Calculated properties

crystal, symmetry, case, theory, calculated bandgap energy [eV], experiment
B20 CoGe, No. 198, -, sX-LDA, 0.00, "band gap = 0 eV (metallic, no gap)"
C3H6N2S, P21/c, at 2 GPa, DFT (LDA), 3.12, -
Sc6WO12, R-3, -, M11, 10.16, -
SnCdPbTe3, No. 156, -, vdW-DF3-opt2, 0.00, -
KB2SbO6, R-3, -, DFT-HSE06, 5.46, -
Al7Cu6Co, No. 10, "under biaxial strain of +1.5% in the (001) plane, other dimensions fixed", DFT-HSE06, 0.00, -
CTe2, No. 64, at a pressure of 1.5 GPa, HSE06+D3(BJ), 0.00, -
Zn3CoMg2, No. 166, -, HISS, 0.00, -
NbCoGe, Pnma, -, OFR2, 0.00, -
SnSi4O9, C2, -, GW (G0W0 from r2SCAN), 5.47, -
O, No. 67, -, HSE06+D3, 2.06, -
C6H6IP, No. 11, at a pressure of 2 GPa, HLE16, 2.89, -
PdTiGe, No. 62, -1.5% equibiaxial strain in (100), DFT (LDA), 0.00, -
SnGaFe4Os2, No. 38, +2.4% equibiaxial strain in (010), DFT (LDA), 0.00, -
AgBaOH, P4/nmm, -, DFT-HSE06, 0.00, -
SiGe5N8, No. 6, [001]–[010] shear strain: +1.8%, GW (G0W0 from r2SCAN), 4.63, -
CuPd5P, No. 123, -, HSE12s, 0.00, -
C8H8O2Te2, No. 2, -0.5% equibiaxial strain in (001), r2SCAN+D3(BJ)-ATM, 0.31, -
AgAu7, No. 225, -, HSE12, 0.00, -
C6H10Cl4N4Pt, P-1, at 6 GPa, M05, 5.18, -
Co2CaP2, No. 139, -, DFT-HSE06, 0.00, -
Pb2SnMg2Se5, I4mm, -, DFT-r2SCAN, 0.81, -
TiHgCu2S4, No. 121, -, DFT-HSE06, 1.27, -
GaIn5Sb5As, No. 156, +0.75% equibiaxial strain in (0001), DFT-r2SCAN, 0.00, -
In3PdIrHf3, No. 174, -1% equibiaxial strain in (11-20), DFT-PBEsol, 0.00, -
ZnCd5Se3Te3, No. 156, -, PBE0, 1.71, -
Al2InLaO6, No. 155, -, HSE06@PBE, 3.41, -
Ni3SnS4, No. 215, -, WC, 0.00, -
AlPd7, No. 139, -0.8% equibiaxial strain in (001), DFT-r2SCAN, 0.00, -
Mo5MgS8, No. 216, using the MgMo5Se8 cell parameters, DFT-HSE06, 0.83, -
Cd7Se6Te, No. 12, -, DFT-r2SCAN, 0.00, -
WInCl6, F-43m, -, DFT-HSE06, 0.00, -